Calculated properties

According to a Pourbaix diagram (r2SCAN+rVV10, with tabulated energies of ions and oxides), orthorhombic Fe$_2$PdSb$_6$ [Pnnm] (pH: 7) has a Gibbs free energy relative to the stable Pourbaix phases at 1.23 V and pH 7 of 4.00 eV/atom, a mole fraction of constituent elements other than O and H leached or evolved as gas at 1.23 V, pH 7 of 44 % and a volume of oxygen-bearing solid decomposition products relative to the original volume at 1.23 V and pH 7 of 0.8.